How well do first-principles methods describe Cr2SiO4 (Fddd)?

### Volume
| source | value | notes |
|---|---|---|
| rVV10 | 11.12 Å³/atom | calculated |
| r2SCANh | 10.9 Å³/atom | calculated |
| HSEsol | 10.74 Å³/atom | calculated |
| HSE06 | 11.14 Å³/atom | calculated |
| r2SCAN | 10.89 Å³/atom | calculated |
| PBEsol, at 300 K with vibrations, on the crystal relaxed again in that | 10.68 Å³/atom | calculated |
| vdW-DF3-opt2 | 10.78 Å³/atom | calculated |
| PBE0 | 11.12 Å³/atom | calculated |
| PBE | 11.3 Å³/atom | calculated |
| rev-vdW-DF2 | 10.86 Å³/atom | calculated |
| r2SCAN0 | 10.87 Å³/atom | calculated |
| MS2 | 10.84 Å³/atom | calculated |
| r2SCAN+U, at 300 K with vibrations | 11.11 Å³/atom | calculated |
| optB88-vdW | 10.96 Å³/atom | calculated |
| experiment | 10.89 Å³/atom | diffraction |
| experiment | 10.89 Å³/atom | diffraction |

### Bulk modulus
| source | value | notes |
|---|---|---|
| r2SCAN | 118 GPa | calculated |
| r2SCAN+rVV10 | 128 GPa | calculated |
| r2SCAN+U+rVV10 | 127 GPa | calculated |
| r2SCAN+U | 117 GPa | calculated |
| HSE06 | 104 GPa | calculated |
| experiment | 94.7 GPa | single crystal, high-pressure single-crystal X-ray diffraction to 9.2 GPa |
| experiment | 93.7 GPa | single crystal, high-pressure single-crystal X-ray diffraction to 9.22 GPa |
| experiment | 95 GPa | - |